Simulation summary

| formula | space group | system | expt. | method | remark | result |
|---|---|---|---|---|---|---|
| hexagonal zirconium selenide Zr₂Se | #194 | - | - | r²SCAN | - | lowest q = 0 optical phonon frequency ν_opt (minus sign if imaginary) 82.04 cm^-1 |
| orthorhombic magnesium cadmium mercury telluride MgCd₂Hg₂Te₅ | #44 | - | - | HSE | without LO-TO splitting | highest optical phonon frequency at Γ 265 cm^-1 |
| hexagonal rubidium scandium oxide RbScO₂ | #194 | - | - | r²SCAN | - | lowest q = 0 optical phonon frequency ν_opt (minus sign if imaginary) 69.93 cm^-1 |
| double perovskite Ba₂CdWO₆ | - | - | - | GGA-PBEsol | - | lowest q = 0 optical phonon frequency ν_opt (minus sign if imaginary) -106.0 cm^-1; average ε_∞ 4.855; n_∞ (orientational average) 2.203; Δn (n_e − n_o) 0.000 |
| Ba2SrSeO6 | Fm-3m | - | - | GGA-PBEsol | - | lowest q = 0 optical phonon frequency ν_opt (minus sign if imaginary) 29.04 cm^-1 |
| trigonal Mg1 Mn1 O6 Te1 | #149 | - | - | mBEEF | not the ground state | magnetic moment per atom 0.33 μB/atom |
| monoclinic gallium zirconium nitride GaZrN₂ | #12 | - | - | HSE | - | volume per atom 11.3 Å3/atom |
| monoclinic Cd3 Ga1 In2 P3 Se3 | #8 | (010) plane strained biaxially by -0.8% | - | GGA-PBEsol | - | lowest q = 0 optical phonon frequency ν_opt (minus sign if imaginary) 41.75 cm^-1 |
| orthorhombic niobium boride Nb₂B₃ | #44 | keeping the W₂B₃ lattice | - | GGA-PBEsol | - | electron-phonon mass enhancement parameter λ 0.489; electronic MFP λ_e (T = 300 K) 5.348 nm |
| orthorhombic Nb-Cu compound Nb₅Cu | #65 | - | - | GGA-PBEsol | - | lowest q = 0 optical phonon frequency ν_opt (minus sign if imaginary) 111.1 cm^-1 |
| rhombohedral Ti-Nb-Ru compound Ti₂Nb₂Ru | #166 | - | - | MS0 | - | volume per atom 16.3 Å3/atom |
| monoclinic Pb1 S1 Se1 Sn1 | #10 | uniaxial strain ε = -1.5% along [100] | - | r²SCAN | - | lowest q = 0 optical phonon frequency ν_opt (minus sign if imaginary) -85.03 cm^-1 |
| Mg2Zr3Cu | P4/mmm | - | - | MS-PBEl | - | mean density of states in a window of roughly ±0.2 eV centred on E_F 1.093 states/eV per atom |
| tetragonal ordered W₀.₅Mo₀.₅Pt | #123 | keeping the WMoRh₂ lattice | - | HSE | doubtful | mean carrier speed at the Fermi energy 5.687 10⁵ m/s |
| cubic Br6 Rb2 S1 | #225 | - | - | HSE | - | volume per atom 33.2 Å3/atom |
| W3Si4 | I4/mmm | +2.25% shear strain between [110] and [001] | - | MS0 | - | mean density of states in a window of roughly ±0.2 eV centred on E_F 0.155 states/eV per atom; ΔE vs. the undeformed cell 4.858 meV per atom; shear stress τ 5.058 GPa |
| orthorhombic cesium bismuth fluoride CsBi₂F₇ | #65 | uniaxial strain ε = +0.75% along [001] | - | HSE | without LO-TO splitting | highest optical phonon frequency at Γ 448 cm^-1 |
| tetragonal As1 B2 P1 | #115 | at a pressure of 8 GPa | - | PET-MAD-S 1.6 (machine-learned potential) | - | volume per atom 12.0 Å3/atom |
| MnHfBr6 | R-3 | - | - | PET-OMat-S (machine-learned potential) | - | volume per atom 30.1 Å3/atom |
| tetragonal Bi2 Na2 O2 S1 Se1 | #99 | uniaxial strain ε = +0.75% along [001] | - | GGA-PBEsol | without LO-TO splitting | highest optical phonon frequency at Γ 436 cm^-1 |
| orthorhombic lanthanum platinum silicide La₂PtSi₃ | #44 | - | - | TM | doubtful: it includes the strain energy of another functional's geometry | heat of formation -1.02 eV atom⁻¹ |
| rhombohedral As1 Fr4 P1 Zn1 | #160 | - | - | GGA-PBEsol | doubtful: the gap is so narrow that the bands may be inverted | CBM effective mass 0.20 m₀ |
| NbPt3 | Pm-3m | - | - | GGA-PBEsol | - | mean density of states in a window of roughly ±0.2 eV centred on E_F 1.341 states/eV per atom; mean carrier speed at the Fermi energy 2.552 10⁵ m/s; G_Hill 89.65 GPa; modulus of elasticity (Hill average) 242.9 GPa; elastic modulus C11 383.3 GPa; elastic modulus C12 226.6 GPa |
| tetragonal Hf1 O8 Si1 Zr2 | #121 | at a pressure of 15 GPa | - | CAM-B3LYP | - | volume per atom 10.1 Å3/atom |
| trigonal aluminum boride Al₂B | #164 | - | - | DFT-LDA | without LO-TO splitting | highest optical phonon frequency at Γ 1051 cm^-1 |
| orthorhombic beryllium zinc sulfide BeZn₂S₃ | #44 | at a pressure of 9 GPa | - | DD-PBE0 | - | computed band gap 4.18 eV |
| tetragonal Y-Au-In compound YAu₂In | #139 | - | - | HISS | - | mean density of states in a window of roughly ±0.4 eV centred on E_F 0.327 states/eV per atom; largest normal-mode wavenumber at the simulation cell's Brillouin-zone center 170.3 cm^-1 |
| hexagonal sodium tin phosphide NaSnP | #186 | - | a = 3.882, c = 11.68 Å (298 K, powder XRD) | r2SCAN+D3(BJ) | - | density 3.851 g/cm³; average nearest-neighbour interatomic distance 2.702 Å; lattice constant a 3.880 Å; lattice constant c 11.42 Å; ⟨d_NN⟩ (P site, 3-fold coordination) 2.596 Å |
| tetragonal hafnium indium selenide HfInSe | #129 | - | - | HSE | - | heat of formation -0.72 eV atom⁻¹ |
| cubic copper silver phosphide CuAg₇P₄ | #215 | - | - | PET-MAD-S 1.6 (machine-learned potential) | - | aggregate shear-wave velocity V_S 1.830 km/s; elastic Debye temperature θ_D 234.4 K |
| cubic molybdenum phosphide MoP | #225 | - | - | PET-OMAD-S (machine-learned potential) | - | energy relative to the WC-type phase 707.3 meV per atom |
| tetragonal YOF | #129 | +1.5% [110]/[001] shear strain | - | GGA-PBEsol | without LO-TO splitting | highest optical phonon frequency at Γ 541 cm^-1 |